LDA run on Cs2Na2HgSb2 in R-3m (remark: doubtful) finished: hole eff. mass (directional harmonic avg.) = 1.026 m₀
r²SCAN run on Cd4HgTe5 in R3m, +1.5% shear strain between [11-20] and [0001] finished: average nearest-neighbor distance ⟨d_NN⟩ = 2.838 Å, shortest Hg–X distance (X in the first shell) = 2.842 Å, d_max from Hg to its first coordination shell = 2.847 Å
HSE06+D3 run on GaBr2I in #12, under 1 GPa finished: d_max from Br to its first coordination shell = 2.459 Å, volume change = -13.45 %
rVV10 run on CrSi2 in P4/mmm (remark: not the ground state; without LO-TO splitting) finished: ω_max(Γ) = 448 cm⁻¹; vs experiment: CrSi2 (P6222): highest zone-centre phonon = 456 cm⁻¹ (the highest Raman-active mode, at 295 K, by Raman spectroscopy, on a single crystal)
optB88-vdW run on Sr2CuO3 in #71, under biaxial strain of +2.4% in the (001) plane (remark: without LO-TO splitting) finished: ω_max(Γ) = 489 cm⁻¹
HSE06 run on NbMo2C2N in #38 finished: formation enthalpy = -0.48 eV atom⁻¹
vdW-DF run on SrIn2PbCl6 in #146 finished: calculated bandgap energy = 3.48 eV
r²SCAN run on Au2Cu in I4/mmm finished: volume = 15.6 Å³/atom
HSE12 run on Cu2CoGeSe4 in I-42m finished: calculated bandgap energy = 1.38 eV
PBEsol+D3(BJ) run on Ca3S2Te in #164 (remark: without LO-TO splitting) finished: ω_max(Γ) = 303 cm⁻¹
rSCAN run on Cu3Au-type MnNi3, under biaxial strain of -0.8% in the (001) plane finished: total magnetic moment per atom = 1.37 μ_B/atom; vs experiment: unstrained MnNi3 (Cu3Au type, Pm-3m): saturation moment per atom = 1.1 μB (0 K, ordered)
GGA-PBEsol run on LaLuO3 in #62 finished: volume = 14.4 Å³/atom
HSE06 run on AlSnS2 in #140 finished: calculated bandgap energy = 0.00 eV
r²SCAN run on 3R-LaCuO2 (remark: without LO-TO splitting) finished: ω_max(Γ) = 652 cm⁻¹; vs experiment: highest zone-centre phonon = 652 cm⁻¹ (3-layer polytype, powder, Raman)
GGA-PBEsol run on Mg4AuGa in #97, at the lattice parameters of Mg4CuGa finished: calculated bandgap energy = 0.00 eV
r2SCAN+rVV10 run on PbAs2S4 in #166 finished: hole eff. mass (directional harmonic avg.) = 0.506 m₀